DFT results

optB86b-vdW predicts that Ca₃Cr₂Si₃O₁₂ garnet has a bulk modulus B of 154 GPa. When it is measured, the bulk modulus is 162 GPa (300 K, Brillouin scattering).

HSEsol predicts that Th2Se5 in Pbcn has a calculated energy gap of 1.40 eV.

r2SCAN+rVV10 with independent particles and HSE06's gap, where absorption reaches 1 per μm gives CsBi₄Te₆ in C2/m (lattice parameters and atomic positions from r2SCAN+rVV10) a calculated optical energy gap of 1.00 eV. Measurements on it find a band gap of 0.1 eV (approximate value).

r²SCAN predicts that C-type La₂O₃ has a calculated minimum direct band gap of 4.04 eV. As measured, La2O3 (C-form, Ia-3) has an optical gap of 5.6 eV (film, onset of strong absorption, UV absorption edge).

rev-vdW-DF2 gives NiWO₄ in P2/c a calculated energy gap of 1.02 eV. In experiments on it, the band gap is 2.97 eV (wolframite).

optB88-vdW gives alpha-Mg3Bi2 in P-3m1 an isotropic modulus of rigidity of 14.8 GPa, an E_iso of 39.1 GPa, a Poisson's ratio (polycrystalline average) of 0.324, a single-crystal elastic constant C11 of 62.3 GPa, a single-crystal elastic constant C12 of 32.3 GPa and a single-crystal elastic constant C13 of 18.8 GPa. Measurements on Mg3Bi2 (P-3m1) find a shear modulus of 13.4 GPa (resonant ultrasound spectroscopy) and a Young's modulus of 36 GPa (by resonant ultrasound spectroscopy).

PBE+D3 gives InVO4 in Cmcm a bulk modulus B of 79 GPa. Experimentally, it has a bulk modulus of 69 GPa (powder, synchrotron X-ray diffraction in a diamond-anvil cell).

r2SCAN+D4 predicts that LaRu4P12 in Im-3 has an isotropic modulus of rigidity of 112 GPa, an E_iso of 278 GPa, a Poisson's ratio (polycrystalline average) of 0.240, a single-crystal elastic constant C11 of 323 GPa, a single-crystal elastic constant C12 of 106 GPa and a single-crystal elastic constant C13 of 106 GPa.

B3LYP gives CsCu₂I₃ in Cmcm (lattice parameters and atomic positions from r2SCAN+rVV10) a calculated energy gap of 3.59 eV.

r2SCAN+rVV10 gives monoclinic Ga₂S₃ in Cc a binding energy per atom relative to free atoms of 3.87 eV per atom. When Ga2S3 (Cc) is measured, the cohesive energy is 3.92 eV per atom (heats of formation).

revPBE gives half-Heusler ZrCoSb a volume per atom of 19.2 Å³ per atom.

PBEsol gives mullite-type Bi₂Ga₄O₉ a volume per atom of 13.0 Å³ per atom. Experiment gives Bi2Ga4O9 (Pbam) a volume of 13.00 Å³/atom (diffraction).

PBE gives CdSnP₂ chalcopyrite a calculated energy gap of 0.25 eV. Experiment gives CdSnP2 (I-42d) a band gap of 1.17 eV.

LDA gives LiGdF₄ in I4₁/a an isotropic modulus of rigidity of 31.3 GPa, an E_iso of 84.5 GPa, a Poisson's ratio (polycrystalline average) of 0.349, a single-crystal elastic constant C11 of 125 GPa, a single-crystal elastic constant C12 of 65.2 GPa and a single-crystal elastic constant C13 of 74.2 GPa.

revPBE+D3 gives SrHI₃O₉ in P2₁/c a unit-cell parameter a of 7.150 Å, a unit cell dimension b of 16.025 Å, a cell parameter along the c axis of 7.385 Å and an interaxial angle β of 93.60 degrees.

MS2 predicts that Cr₃Ir in Pm-3n has a volume per atom of 12.7 Å³ per atom. When it is measured, the volume is 12.71 Å³/atom (diffraction).